We ran rev-vdW-DF2 on monoclinic Sb2AsTeS (C2/m) and found that its ΔEf is -0.1 eV/atom.

We ran PET-OMat-S (machine-learned potential) on the tetragonal NdTiGe (001) surface (P4/nmm) (7.8 Å film) and found that its γ_surf is 0.3 J m⁻².

We ran r2SCAN on the rhombohedral PbCdSTe (11-20) surface (R3m) (8.4 Å film) and found that its ionisation energy is 5.1 eV.

When the orthorhombic HgZn2S3 (110) surface (Cmc21) (7.6 Å film) is calculated with HSE12, the CBM depth below vacuum is 3.7 eV.

When VCo3Ni2 (C2/m) is calculated with PBEsol+DMFT, the largest persistent d-electron local moment in the paramagnet is 0.629 μ_B, the instantaneous d-shell moment (maximum over sites) is 1.891 μ_B and the quasi-particle mass in units of the bare band mass is 1.900.

When Fe2PdMn3Ni9 (Imm2) is calculated with r2SCAN, the net spin moment is 1.6 μB per atom.

We ran r2SCAN on MnMoP2 (P63/mmc) and found that its calculated energy band gap is 0.0 eV.

We ran r2SCAN on the orthorhombic Pb3TeO4I2 (010) surface (Amm2) (5.7 Å film) and found that its CBM depth below vacuum is 4.1 eV.

We ran r²SCAN+SOC on the tetragonal Ta3Ru4Al (110) surface (P4/mmm) (6.5 Å film) and found that its work function is 4.7 eV.

When an Al dopant on a Ni site (Al_Ni) in tetragonal Hf4NiSi (P4/mcc) (1 in 4) is calculated with r2SCAN, the lattice constant a is 6.531 Å, the cell length c is 5.203 Å, the average nearest-neighbor distance at the 10-coordinate dopant site is 2.767 Å and the ΔV/V (per-atom volumes) is 1.493 %.

We ran r2SCAN on a neutral vacant Sn site (Va_Sn) (next to 3 Au and 3 Cu) in trigonal AuCuIn2Sn4 (P3m1) (32-atom cell) and found that its electronic density of states near the Fermi level (within about 0.4 eV) is 0.469 states/eV per atom.

We ran r²SCAN+D4 on the tetragonal YbAu2 (110) surface (I4/mmm) (5.2 Å film) and found that its work function is 3.3 eV.

We ran r²SCAN+rVV10 on NiAl12 (Im-3) and found that its atomic volume is 16 Å³ per atom.

When Ti substituting for Y in Y2Fe3Si (P63/mmc) (1 in 12) is calculated with PET-OMat-S (machine-learned potential), the substitution energy E_sub is -0.2 eV.

When monoclinic Sn2S3Se (C2/m) is calculated with HSE06+D3, the lattice constant a is 13.88 Å, the b is 3.690 Å, the cell length c is 12.77 Å, the crystallographic density Dx is 4.690 g/cm^3, the mean NN distance is 2.580 Å and the β angle of the conventional unit cell is 116.7 deg.

When the (110) surface of Cu4As (I4/m) (12.3 Å film) is calculated with HSE06, the work function is 3.9 eV.

When tetragonal Ti2TaNi2Al5 (P4/mbm) is calculated with EAM (force field) (remark: doubtful: it relaxed to a cell whose proportions differ from the given one's by over 8%), the G_VRH is 23.45 GPa, the polycrystalline Young's modulus (Hill) is 64.64 GPa, the elastic stiffness c11 is 119.4 GPa, the elastic stiffness c12 is 85.21 GPa, the elastic stiffness c13 is 69.80 GPa and the elastic stiffness c33 is 110.5 GPa.

We ran PBEsol+SOC on a neutral Mg-on-In antisite (Mg_In) in hexagonal Mg3In (P63/mmc) (24-atom cell, In-rich) (remark: doubtful: it includes the strain energy of another functional's geometry) and found that its energy of formation is 0.6 eV.

When the monoclinic Cu5Ge (100) surface (C2/m) (11.4 Å film) is calculated with PBEsol, the work function is 4.3 eV.

When cubic Ba4As2S (Fd-3m) is calculated with PBEsol, the electron effective mass m* is 0.38 m0.

When a Cd dopant on an Al site (Cd_Al) in hexagonal BaAlBO3F2 (P-62c) (1 in 6) is calculated with PBEsol, the calculated maximum gap around the Fermi energy is 5.131 eV and the calculated energy gap between occupied and unoccupied states is 0.000 eV. In experiments on undoped BaAlBO3F2 (P-62c), the optical gap is 7.52 eV (UV absorption edge).

When the tetragonal Ir2Ni (001) surface (I4/mmm) (16.2 Å film) is calculated with r2SCAN, the work function is 5.7 eV.

We ran HSE06 on a neutral Nb-on-Zr antisite (Nb_Zr) in cubic ZrNbMoIr (F-43m) (32-atom cell) and found that its electronic density of states near the Fermi level (within about 0.4 eV) is 0.372 states/eV per atom.

We ran HSE06 on a Sb dopant on a Te site (Sb_Te) in a sheet of HfZrS2Te2 (12.5% Sb) and found that its calculated energy gap between occupied and unoccupied states is 0.000 eV.